Ga₂MgGeN₄ (I4̄2m) by DFT-PBEsol -> volume 11.6 Å³ per atom
Ni2CuAl2 (P3m1), (11-20) surface, 7.9 Å film by SevenNet-l3i5 (machine-learned potential) -> surface energy 1.47 J/m²
Zn₂HgCd₄S₇ (Cm), phosphorus substitutional on sulfur (P_S) (site 3 of 7), 1 of 21 replaced by DFT-HSE06 (remark: doubtful: it includes the strain energy of another functional's geometry) -> substitution energy 2.98 eV
BiInO₂ (P6₃/mmc), (101̄0) slab, 8.7 Å thick layer by HISS (remark: doubtful: it includes the strain energy of another functional's geometry) -> surface energy 0.69 J/m²
InPt₄ (I4/m), (100) slab, 6.3 Å thick layer by HISS (remark: doubtful: it includes the strain energy of another functional's geometry) -> surface energy 1.77 J/m²
TiTaMo2 (Cmcm), (001) surface, 4.5 Å film by DFT-HSE06 -> density of states within about 0.2 eV of the Fermi level 1.096 states/eV per atom
CaLaPTe (R3m), neutral La vacancy, 28-atom cell by BEEF-vdW (remark: doubtful: the moment doesn't fit the electron count, so bands are partly filled on this k-mesh) -> net spin moment of the cell 2.251 μB, largest spin moment on one atom 0.218 μB
Zn₃Mg₂S₃Te₂ (R3m), (112̄0) slab, 6.1 Å thick layer by r2SCAN+SOC (remark: doubtful: it includes the strain energy of another functional's geometry) -> surface energy 0.43 J/m²
GaRbP (C2/m), (010) slab, 7.9 Å thick layer by N12-SX -> electron affinity 1.36 eV
PtSi₂ (Pnnm) by optB88-vdW -> density of states within about 0.4 eV of the Fermi level 0.330 states/eV per atom
Bi₂Sb₄SeTe₈, 2D sheet by HISS (remark: doubtful) -> electron affinity 4.29 eV
AlB2-type ScB₂ (P6/mmm), ruthenium substitutional on scandium (Ru_Sc), 1 of 8 replaced by DFT-r2SCAN -> lattice constant a 3.105 Å, lattice constant c 3.488 Å, mean distance from the doped site to its 12 nearest neighbours 2.477 Å, change in volume per atom -3.400 %
BaSr2O (Fd-3m), K substituting for Sr, 1 in 16 by r2SCAN+rVV10 (remark: doubtful: the cells may be in different spin or electronic states, so their differences needn't come from the stated change) -> substitution energy 0.42 eV
AlAg₈ (I4/mmm), (100) slab, 4.3 Å thick layer by HISS (remark: doubtful) -> density of states within about 0.2 eV of the Fermi level 0.180 states/eV per atom
Lu2TiO5 (C2/c), neutral Ti vacancy, 32-atom cell by DFT-HSE06 -> calculated widest gap near the Fermi level 1.872 eV, net spin moment of the cell 4 μB, largest spin moment on one atom 0.733 μB
SnGa₄Mg₂GeN₈ (Amm2) by SCAN -> calculated band gap 1.10 eV
Ga2Al3P2Sb3 (R3m), neutral Ga vacancy (site 1 of 2), 40-atom cell by DFT-HSE06 (remark: doubtful) -> net spin moment of the cell 0.500 μB, largest spin moment on one atom 0.029 μB
TiSe2, (001) film, about 8 Å thick by DFT-HSE06 -> calculated band gap 0.36 eV
HgNaRbF₆ (P312) by DFT (LDA) (remark: doubtful: the average over energy may be far from the value at the Fermi level itself, and can even change the other way) -> density of states within about 0.4 eV of the Fermi level 0.623 states/eV per atom
NbZnF₆ (R3̄) by DFT (LDA) -> density of states within about 0.2 eV of the Fermi level 1.551 states/eV per atom
Ag4ZnCdSi2S4Se4 (P1) by vdW-DF2 -> mean electron mass 0.15 electron masses
Ti2RuCoSi2 (Pmn21) by r2SCAN+rVV10 -> volume 13.6 Å³ per atom
NpS₂ (P4/nmm), (001) slab, 22.4 Å thick layer by DFT-r2SCAN -> net moment 1.26 μB per atom
Ag₂Pd₇Ca₃ (C2/m) by DFT-PBEsol (remark: doubtful: it relaxed to a cell whose proportions differ from the given one's by over 8%) -> density of states within about 0.4 eV of the Fermi level 0.479 states/eV per atom
Fe₂VS₄ (Pm) by revTPSS (remark: doubtful: it includes the strain energy of another functional's geometry) -> energy of formation -0.57 eV per atom
RaAg2SnSe4 (I222), neutral Ra vacancy, 32-atom cell, from the pure elements by DFT-HSE06 (remark: doubtful: it includes the strain energy of another functional's geometry) -> defect formation energy 6.56 eV
monoclinic CsSnCl3 (P21/c), (001) surface, 15.3 Å film by DFT-HSE06 -> ionization potential 6.27 eV [experimental value: CsSnCl3 (Pm-3m): ionisation energy = 6.44 eV (film, UPS aligned with DFT DOS)]
Ta₂Zr₃C₅ (C2/m), (100) slab, 14.0 Å thick layer by DFT-r2SCAN -> work function 4.63 eV
MoTl₂O₄ (C2), lead substitutional on thallium (Pb_Tl) (6-fold site), 1 of 8 replaced by BEEF-vdW -> net spin moment of the cell 0.999 μB, largest spin moment on one atom 0.176 μB
K₂CsCl₃ (Immm) by PET-MAD-S 1.6 (machine-learned potential) -> bulk modulus 16 GPa
InAl₃Cu₂Ag (Amm2) by DFT-r2SCAN (remark: doubtful: the cell and its end members may not have kept one structure) -> energy of mixing from AgCu2Al4 and AgCu2In4 in the I4mm structure 51.03 meV/atom
Ge₂Si (P3̄m1) by PET-OMAD-S (machine-learned potential) -> volume 21.8 Å³ per atom